We ran DFT (PBEsol) on CdIn2S4 (space group Ama2) and found that its cell volume per atom is 25.2 Å3/atom. Experiment gives CdIn2S4 (Fd-3m) a volume of 22.48 Å³/atom (diffraction).
When BaSrTi2O6 (space group P4/mmm) is calculated with r2SCAN meta-GGA, the cell volume per atom is 12.3 Å3/atom.